First-principles data

Formula & Symmetry & System & Theory & Remark & Result & experiment \\
\hline
MgGaPSe & R3m & - & r2SCAN+rVV10 & - & bulk modulus 66 GPa & - \\
YCoNi4 & Cmmm & - & DFT-r2SCAN & - & net moment 0.55 μB per atom & - \\
Bi2Mg5NiO9 & Aem2 & - & r2SCAN+U & - & shear modulus 64 GPa; Young's modulus 160 GPa & - \\
HgZnGa3As3Se2 & C2 & - & r2SCAN+rVV10 & - & density 6.03 g/cm³; cohesive energy 3.07 eV/atom & - \\
SmRu2P2 & I4/mmm & - & DFT-r2SCAN & - & volume 16.0 Å³ per atom & - \\
Ba2 Fe2 O7 Si1 & P2₁ & - & r2SCAN+U & - & bulk modulus 88 GPa & - \\
Sr2TaN3 & C2/c & (010) surface & r2SCAN+rVV10 & - & surface energy 0.90 J/m² & - \\
Be7C2N2 & Fd-3m & (331) surface & DFT-r2SCAN & - & surface energy 1.76 J/m² & - \\
Ca3Ga2 & P42/mnm & - & DFT-r2SCAN & the magnetic order is undecided & largest atomic moment 0.15 μB; magnetisation 0.05 T; size of the spin polarisation at Fermi level 42 % & - \\
ordered Ba₁.₅Sr₀.₅Ge (010) surface & Pmc2₁ & - & RPBE & - & adsorption energy of N by RPBE -0.01 eV & - \\
N2 Th1 Y1 & R-3m & isolated O solute atom & DFT-r2SCAN & - & heat of solution of O on N's site -5.94 eV; heat of solution of O on N's site at saturation 0.42 eV; change of volume by one atom of O on N's site -2.5 Å³ & - \\
B4 Mn4 Si1 (010) surface & Immm & - & DFT-r2SCAN & - & surface energy 1.68 J/m² & - \\
Ag4 Bi2 Cd1 Cr16 O56 Pb1 & I4 & - & DFT-r2SCAN & - & volume 14.3 Å³ per atom & - \\
Cs1 Mg1 S1 Sc1 Se2 (001) surface & P2₁/m & - & band alignment in G0W0 (on r2SCAN's bands) & about 1.6 eV more on a face of like energy & ionisation energy by G0W0 at the most stable face 3.85 eV; electron affinity by G0W0 0.22 eV & - \\
Re1 Te2 & P-1 & - & DFT-HSE06 & - & theoretical least direct gap 1.26 eV; theoretical band gap with spin-orbit coupling 0.82 eV & - \\
B1 C27 Cs4 Ni6 Te8 & Pm & - & DFT-r2SCAN & - & net moment 0.00 μB per atom & - \\
Ra1 S3 Zr1 & Pnma & - & r2SCAN+rVV10 & - & energy of formation -2.14 eV per atom & - \\
Ca3 O4 Y1 & P4/mmm & - & DFT-r2SCAN & - & energy of formation -3.16 eV per atom & - \\
Br2 Cs2 Hf1 I4 & C2/m & - & r2SCAN+rVV10 & - & density 5.06 g/cm³; cohesive energy 3.50 eV/atom & - \\
ordered Hf₀.₅Ti₀.₅O₂ & Pmma & - & r2SCAN+U & - & density 6.31 g/cm³; energy above competing phases 39 meV/atom & Hf0.5Ti0.5O2 (Pbcn): density 7.21 g/cm³ \\
Ag2 B1 F6 & Pmc2₁ & - & DFT-r2SCAN & - & elongation of the equilibrium shape 1.18; flatness of the equilibrium shape 1.07; share of the equilibrium shape on its main form of face 32 %; mean surface energy of the equilibrium shape 0.26 J/m²; formation energy of a 5 nm particle -2.054 eV per atom; sphericity of the equilibrium shape 0.94 & - \\
O2 Zr1 & Pbcn & - & DFT-HSE06 & - & theoretical least direct gap 5.96 eV & O2 Zr1 (monoclinic, P21/c): smallest direct gap 5.3 eV (electron energy loss spectroscopy) \\
B2 Bi1 Ga1 O6 & R-3c & neutral vacancy on the O sublattice, O-rich & DFT-r2SCAN & - & defect formation energy 5.87 eV & - \\
O12 Pt2 Ru3 Zn1 & Cmm2 & - & DFT-r2SCAN & - & shear modulus 89 GPa; Young's modulus 236 GPa & - \\
4H-Au & P63/mmc & - & DFT-r2SCAN & - & mean surface energy of the equilibrium shape 0.93 J/m²; share of the equilibrium shape on its main form of face 32 %; flatness of the equilibrium shape 1.01; elongation of the equilibrium shape 1; sphericity of the equilibrium shape 0.94; formation energy of a 5 nm particle 0.132 eV per atom & Au (fcc, Fm-3m): mean surface energy 1.4 J/m² \\
Ca3TaF11 & P-1 & - & a learned potential, on a structure that the potential relaxed and DFT didn't & - & volume by a learned potential, on a structure that it relaxed and DFT didn't 12.43 Å³ per atom; formation energy by a learned potential, on a structure that it relaxed and DFT didn't -3.883 eV per atom; energy above rivals by a learned potential, on a structure that it relaxed and DFT didn't 50 meV per atom & - \\
LiMg2Hf2TaN6 & Fddd & - & DFT-r2SCAN & - & energy above competing phases 12 meV/atom & - \\
K3 Na1 O14 Zn12 & Pm & - & DFT-HSE06 & - & theoretical band gap 2.39 eV & - \\
Al1 Co4 Mn3 (100) surface & I4/mmm & - & DFT-r2SCAN & - & surface energy 2.38 J/m² & - \\
Br5 Rh1 Sn1 & P2₁ & - & DFT-HSE06 & - & theoretical band gap 2.78 eV & - \\
Be4 Cd1 Mg1 Te8 Zn2 & P1 & - & DFT-r2SCAN & - & bulk modulus 51 GPa & - \\
Mg16 O15 & Pmmm & - & DFT-r2SCAN & - & net moment 0.00 μB per atom & - \\